First-principles data

HSE06 predicts that Cs2NaGdHF5 [Amm2] has a computed VBM–CBM gap of 5.0 eV. r2SCAN gives orthorhombic Ge2Si [Pmma] an incompressibility of 80 GPa. r2SCAN+rVV10 gives MoNiBi4 [P21212] a mean atomic volume of 25 Å³/atom. r2SCAN gives a V_{N}^{0} center in monoclinic CaSi7N10 [Pc] (in the nitrogen-rich limit) a defect formation energy of 4.8 eV. r2SCAN+rVV10 predicts that tetragonal Ag2CdSi2P4 [I-4] has a mean atomic volume of 20 Å³/atom. HSE06 gives NdTa3O9 [P21/m] (remark: 4f levels left out) a computed direct gap E_g^dir of 4.99 eV and a computed band gap with SOC of 4.74 eV. r2SCAN gives Sc6Zr2C7 [Fm-3m] a magnetization M of 0.0 μB per atom. r2SCAN+rVV10 gives monoclinic Rh2SnAs(011) surface [P21/m] a vacuum work function of 4.7 eV. r2SCAN predicts that cubic TiTa15Pt16Ga16 [I-43m] has a magnetization M of 0.0 μB per atom. r2SCAN gives monoclinic lead sulfide (PbS) [C2/c] a r2SCAN electronic dielectric constant of 11.64. Measurements on PbS (NaCl type, Fm-3m) find an electronic permittivity of 17.2 (300 K). r2SCAN gives NdZnAl3 [I4mm] a formation energy from the elements of -0.4 eV/atom. HSE06 gives BaSrAl2Ge2N6 [Pmc21] a formation energy from the elements of -0.8 eV/atom. a fit to the RPA's screening (on r2SCAN's bands) gives tetragonal K2Ba3Hf2O5ClF5 [P4/nmm] a range-separation parameter of 1.36 Å⁻¹. r2SCAN gives monoclinic LuScAl19B42 [Pm] a density of 3.61 g/cm3, a cohesion energy of 5.46 eV/atom and a D(E_F) of 0.134 per eV per atom. r2SCAN+U predicts that CuMn14S14At [I-4] has a magnetization M of 0.0 μB per atom. r2SCAN gives hexagonal Ho6MnBi2 [P-62m] an incompressibility of 58 GPa. r2SCAN predicts that cubic PtSi2(111) surface [Fm-3m] has a vacuum work function of 4.5 eV. r2SCAN predicts that tetragonal LaAuO(102) surface [P4/nmm] has a specific surface energy of 0.7 J m-2. r2SCAN+U ΔSCF, scaled to measurement gives LaLuO3 [Pnma] a predicted lowest Ce³⁺ 4f → 5d excitation energy of 3.84 eV. r2SCAN predicts that monoclinic Zn2Ge3O8 [Cc] has a density of 6.01 g/cm3, a decomposition energy (negative if stable) of 53 meV per atom and a cohesion energy of 4.60 eV/atom. Measurements on Zn2Ge3O8 (ordered spinel, P4332) find a density of 5.72 g/cm³ (X-ray density). r2SCAN+rVV10 gives triclinic GdSnI8O23Cl [P1] an incompressibility of 39 GPa. r2SCAN+rVV10 gives monoclinic AcCuTeS [P21/c] an incompressibility of 65 GPa. r2SCAN gives Kurrol's salt (sodium metaphosphate) [P21/c] a mean atomic volume of 13 Å³/atom. In the lab, NaPO3 (P21/c) shows a volume of 13.00 Å³/atom (diffraction). r2SCAN predicts that cubic Co3InN(100) surface [Pm-3m] has a specific surface energy of 1.4 J m-2.